AM05 predicts that Hf$_{2}$GaC (#160) (at 4 GPa) (remark: doubtful: the average over energy may be far from the value at the Fermi level itself, and can even change the other way) has a density of states within about 0.2 eV of the Fermi level of 0.278 states/eV per atom.
PBEsol+SOC predicts that InCoF$_{6}$ (#148) (remark: doubtful: the average over energy may be far from the value at the Fermi level itself, and can even change the other way) has a density of states within about 0.2 eV of the Fermi level of 0.771 states/eV per atom.
LDA gives Mn2AlB2 MAB phase (Cmmm) a density of states within about 0.2 eV of the Fermi level of 0.561 states/eV per atom, a spin polarisation near the Fermi level of 21.13 % and a largest spin moment on one atom of 0.377 μB. Measurements on it find an ordered moment of 0.71 μB (for Mn, 1.6 K, neutron powder diffraction).
PBEsol+SOC gives Nb2MoRu (P4/mmm) (on the lattice of Nb2MoCo) a density of states within about 0.2 eV of the Fermi level of 0.494 states/eV per atom.